## half-Heusler MgAuSn (F-43m)
PBEsol+SOC results
mean atomic volume: 21.9 Å³ per atom
experiment: volume = 21.95 Å³/atom (diffraction)

## orthorhombic NiPdPtFe (No. 47), -0.75% biaxial strain in the (010) plane
DFT (PBEsol) results
mean atomic volume: 13.0 Å³ per atom

## Ti3CoSi4 (Pm)
MACE-MPA-0 (machine-learned potential) results
mean atomic volume: 13.9 Å³ per atom

## rhombohedral AlGaIn2N4 (No. 160)
DFT (PBEsol) results
mean atomic volume: 13.2 Å³ per atom